Calculations on Ni₉Pt₂Mn [No. 164] with DFT (PBE) (remark: doubtful: it includes the strain energy of another functional's geometry) yield an energy of formation of -0.1 eV per atom.

Calculations on Te2Ta2S9 [Fdd2] with DFT (PBE) (remark: doubtful: it includes the strain energy of another functional's geometry) yield an energy of formation of -0.3 eV per atom.

With revPBE, we obtain for Ga₄InBN₆ [No. 8] (remark: doubtful: it includes the strain energy of another functional's geometry) an energy of formation of -0.3 eV per atom.

With PET-MAD-S 1.6 (machine-learned potential), we obtain for Bi₂Sn₂Te₅ [No. 8] an energy of formation of -0.2 eV per atom.

Calculations on YGe₂ [No. 191] with PET-MAD-S 1.6 (machine-learned potential) yield an energy of formation of -0.6 eV per atom.

Calculations on Sn₄S₂SeTe [No. 65] with PET-OMAD-S (machine-learned potential) yield an energy of formation of -0.4 eV per atom.

Calculations on Ni3Au4 [Cm] (spins ferromagnetic) with WC yield an energy of formation of 0.1 eV per atom.

With SevenNet-0+D3(BJ) (machine-learned potential), we obtain for CsLiS2 [P3m1] an energy of formation of -0.9 eV per atom.

Calculations on Ta2PtNiSi4 [Pm] with MS2 (remark: doubtful: it includes the strain energy of another functional's geometry) yield an energy of formation of -0.3 eV per atom.

Calculations on Co₂CuTe₄ [No. 227] with r2SCAN meta-GGA (remark: doubtful: it includes the strain energy of another functional's geometry) yield an energy of formation of -0.2 eV per atom.

Calculations on SnMo₃S₄Se₄ [No. 25] with r²SCAN+rVV10 (remark: doubtful: it includes the strain energy of another functional's geometry) yield an energy of formation of -0.6 eV per atom.

Calculations on Sn₂GeSi [No. 156] with DFT (PBE) yield an energy of formation of 0.1 eV per atom.

Calculations on half-Heusler PtTiGe with PET-MAD-S 1.6 (machine-learned potential) yield an energy of formation of -1.0 eV per atom.

With DFT (PBEsol), we obtain for CdGeBi₂ [No. 115] an energy of formation of 0.2 eV per atom.

With DFT (PBEsol), we obtain for rutile-type ZrO2 [P42/mnm] an energy of formation of -3.5 eV per atom. Measurements on ZrO2 (baddeleyite, P21/c) find a formation enthalpy of -258.2 kcal/mol.

Calculations on Hf₂SSe₃ [No. 156] with DFT-LDA yield an energy of formation of -1.4 eV per atom.

Calculations on AuGaSeTe [I212121] with SevenNet-l3i5+D3(BJ) (machine-learned potential) yield an energy of formation of -0.2 eV per atom.

Calculations on Hg2TiMnO6 [P4/mmm] with DFT (PBE) yield an energy of formation of -1.3 eV per atom.

Calculations on ZrAl₂BaO₆ [No. 44] with SevenNet-0 (machine-learned potential) yield an energy of formation of -2.9 eV per atom.

With PET-OMat-S (machine-learned potential), we obtain for NiCoFe₂ [No. 166] an energy of formation of 0.0 eV per atom.

Calculations on GeSi₃O₈ [No. 150] (ordered, space group P321, 50% unlike pairs) with MACE-MPA-0+D3(BJ) (machine-learned potential) yield an energy of formation of -2.7 eV per atom.

Calculations on Si3C [Pmn21] with PET-OMAD-S (machine-learned potential) yield an energy of formation of 0.1 eV per atom.

Calculations on In2Te5 [I4/m] with r²SCAN+D3(BJ) (remark: doubtful: it includes the strain energy of another functional's geometry) yield an energy of formation of -0.3 eV per atom. Experiment gives In2Te5 (phase not stated) a formation enthalpy of -175.3 kJ/mol (298.15 K).

With DFT (PBEsol), we obtain for rutile titanium(IV) oxide (remark: doubtful: it includes the strain energy of another functional's geometry) an energy of formation of -3.1 eV per atom. When TiO2 (P42/mnm) is measured, the formation enthalpy is -932 kJ/mol (rutile, 298 K).

With optB86b-vdW, we obtain for CoMnCSe [Pmn21] (remark: doubtful: it includes the strain energy of another functional's geometry) an energy of formation of 0.1 eV per atom.

Calculations on Cd5Se2Te3 [I-4m2] with DFT-LDA yield an energy of formation of -0.4 eV per atom.

With PBE+D3(BJ), we obtain for 15R-ZnS [R3m] (remark: doubtful: it includes the strain energy of another functional's geometry) an energy of formation of -0.9 eV per atom. In experiments on ZnS (sphalerite, F-43m), the formation enthalpy is -202.9 kJ/mol, or -1.051 eV/atom (298 K).

With r2SCAN meta-GGA, we obtain for ZrCs₂Br₃I₃ [No. 160] an energy of formation of -1.8 eV per atom.

Calculations on VW [R-3m] with r2SCAN meta-GGA (remark: doubtful: it includes the strain energy of another functional's geometry) yield an energy of formation of 0.3 eV per atom.

With DFT (PBEsol), we obtain for gallium sesquioxide [No. 148] an energy of formation of -1.9 eV per atom. Measurements on Ga2O3 (monoclinic beta, C2/m) find a formation enthalpy of -1090 kJ/mol.

Calculations on Sc2AgTiN4 [P-6m2] with DFT-LDA (remark: doubtful: it includes the strain energy of another functional's geometry) yield an energy of formation of -1.3 eV per atom.

With MACE-MPA-0 (machine-learned potential), we obtain for In₂Au₃Pd₃ [No. 166] an energy of formation of -0.3 eV per atom.